DFT results

## Bi2Te3 (R-3m)
PET-OMat-S+D3(BJ) (machine-learned potential) results
mean atomic volume: 33.8 Å³ per atom
experiment: volume = 33.87 Å³/atom (diffraction)

## monoclinic Ni4AuAgSn4 (#6)
optB88-vdW results
mean atomic volume: 17.5 Å³ per atom